DFT results

Compound, Symmetry, Case, Theory, Remark, Result, experiment
cinnabar-type HgSe, P3221, +1.2% shear strain between [11-20] and [1-100], GW (G0W0 from HSE06), -, computed bandgap 1.7 eV, unstrained HgSe (F-43m): band gap 0.0 eV (zero-gap material)
O6 Sn1 Sr2 Zr1, C2/m, -, SevenNet-0 (machine-learned potential), -, Hill shear modulus 72.92 GPa; VRH-averaged elastic modulus E 187.6 GPa; isotropic Poisson ratio (VRH) 0.287; polycrystalline P-wave velocity 6.555 km s⁻¹; v_t (polycrystal) 3.585 km s⁻¹; Θ_D (elastic) 492.9 K, -
Co1 Pd5, Cmmm, under an applied pressure of 5 GPa, LDA (VWN), -, computed bandgap 0.0 eV, -
Ag2 Li7 Mg5 Ni4, Cm, -0.5% (001) biaxial strain, HSEsol, -, computed bandgap 0.0 eV, -
Si7 Sn3, Cm, -, LAK, -, computed lowest direct bandgap 0.984 eV, -
Hg1 Pb1 S2, P3m1, -, r²SCAN, -, Hill shear modulus 13.91 GPa; VRH-averaged elastic modulus E 38.12 GPa; stiffness matrix element C11 76.91 GPa; stiffness matrix element C12 33.84 GPa; stiffness matrix element C13 35.38 GPa, -
Co1 Fe1 Pd4 Si10, C2/m, -, PBEsol, -, "crystallographic density D_x 6.600 g cm⁻³; mean distance to the closest neighbouring atom 2.454 angstrom; a-axis lattice constant 5.674 angstrom; unit-cell edge length b 14.88 angstrom; unit-cell parameter c 5.639 angstrom; ∠(a, c) of the conventional cell 119.8 °", -
Co1 Ti2, I4/mcm, -, HSE06, -, V/N 15 A^3/atom, Co1 Ti2 (Fd-3m): volume 12.70 Å³/atom (diffraction)
Cu1 O7 Sc4, C2/m, -, HSE06, -, ΔE_f -3.0 eV per atom, -
Nb2CoNiSi2, R-3m, -, PET-OMat-S (machine-learned potential), without LO-TO splitting, highest-frequency Γ mode without LO–TO splitting 330 1/cm, -
Ru7 Ta1, Fm-3m, -, GFN1-xTB (tight binding), -, lowest optical-branch frequency at the BZ center (negative for an imaginary mode) 59.46 1/cm, -
Al1 Li1 O6 Pb1 Sn1, R3, -, SCAN, doubtful: it includes the strain energy of another functional's geometry, ΔE_f -2.0 eV per atom, -